DFT results

Compound & Space group & System & Functional & Volume [Å³/atom] & expt. \\
\hline
tetragonal ordered W0.5Mo0.5O3 & No. 90 & - & DFT (LDA) & 13 & - \\
orthorhombic SrFeOTe & No. 63 & - & DFT-PBEsol & 22 & - \\
orthorhombic In3PAsSb & No. 44 & - & PET-OMAD-S (machine-learned potential) & 29 & - \\
monoclinic ordered Si0.5Ge0.5O2 & No. 14 & +1.5% biaxial strain in the (001) plane & DFT-r2SCAN & 9 & - \\
hexagonal Mn3Pt3SbP2 & No. 174 & - & MACE-MPA-0 (machine-learned potential) & 16 & - \\
RuAl & R-3m & - & MACE-MPA-0 (machine-learned potential) & 14 & RuAl (Pm-3m): volume 13.39 Å³/atom (diffraction) \\
orthorhombic Ni2Ag3Cu2Ga & No. 47 & -1% biaxial strain in the (001) plane & PET-OMat-S (machine-learned potential) & 14 & - \\
WZ InP & - & - & GFN1-xTB (tight binding) & 27 & InP (F-43m): volume 25.41 Å³/atom (diffraction) \\
orthorhombic LaF3 & No. 62 & -0.5% uniaxial strain along [100] & DFT-PBE & 15 & unstrained LaF3 (P-3c1): volume 13.69 Å³/atom (diffraction) \\
monoclinic Nb2VN3 & No. 8 & +3% uniaxial strain along [001] & DFT-PBE & 10 & - \\
InAl2As2Sb & Imm2 & - & MACE-MPA-0+D3(BJ) (machine-learned potential) & 26 & - \\
orthorhombic ordered In0.5Al0.5 & No. 65 & - & DFT (LDA) & 21 & - \\
alpha-Co & No. 194 & - & AM05 & 10 & volume 11.08 Å³/atom (diffraction) \\
B2 MgLa & No. 221 & - & optB88-vdW & 31 & volume 31.05 Å³/atom (diffraction) \\
Ba2TiSnO6 & P4/mmm & at 16 GPa & DFT-PBEsol & 12 & - \\
wurtzite GaP & - & -0.5% biaxial strain in the (0001) plane & DFT-PBE & 21 & unstrained GaP (F-43m): volume 20.24 Å³/atom (diffraction) \\